We ran HSE06 on trigonal MgSe₃SnZn in P3m1 (remark: doubtful) and found that its theoretical lowest direct bandgap is 1.134 eV. We ran PET-OMat-S (machine-learned potential) on Pd3AgCu4In4 in P3m1 (remark: without LO-TO splitting) and found that its highest optical phonon frequency at Γ is 177 cm^-1. We ran MACE-MPA-0 (machine-learned potential) on ErTl3 in Pm-3m and found that its cell volume per atom is 27 Å3/atom. As measured, it has a volume of 25.32 Å³/atom (diffraction). We ran PBEsol on orthorhombic Al₂Co₃Cu₂Pt in Pmmm (remark: doubtful: it relaxed to a cell whose proportions differ from the given one's by over 8%) and found that its total magnetic moment per atom is 0.4 μB per atom. We ran LDA on tetragonal Br₄ClInK₂ in I4mm (remark: doubtful: it includes the strain energy of another functional's geometry) and found that its heat of formation is -1.6 eV/atom. We ran PET-OMat-S (machine-learned potential) on tetragonal FeGeSn₂Sr in I4mm and found that its elastic modulus C44 is 20.84 GPa, its ν_H is 0.296, its v_L (polycrystal) is 3.836 km/s, its isotropic aggregate V_S is 2.064 km/s and its Θ_D (elastic) is 239.2 K. We ran SCAN on cubic O₃ScSr in Pm3̄m and found that its cell volume per atom is 14 Å3/atom. We ran r2SCAN on monoclinic Ag₄Ge₂S₄SeTe in Cm (biaxial ε_∥ = +2%, (001) plane) and found that its d_max from Ag to its first coordination shell is 2.832 Å and its lattice strain Δd/d_0 of the (001) planes is -1.869 %. When Co7Pd2 in P-31m is calculated with EAM (force field), the elastic modulus C44 is 50.48 GPa, the ν_H is 0.353, the v_L (polycrystal) is 5.137 km/s, the isotropic aggregate V_S is 2.449 km/s and the Θ_D (elastic) is 356.6 K. When hexagonal KSe₂Ta in P6₃/mmc is calculated with WC, the CBM effective mass is 0.65 mₑ. When tetragonal AgAuB₂S₄ in I4̄ is calculated with HSE06, the calculated density is 5.908 g/cm³, the ⟨d_NN⟩ is 2.089 Å, the lattice parameter a is 5.397 Å, the c-axis length is 8.774 Å and the ⟨d⟩ from the Au site to its 4 NNs is 2.514 Å. We ran PBEsol on tetragonal CoHf₂ in I4/mcm and found that its heat of formation is -0.3 eV/atom.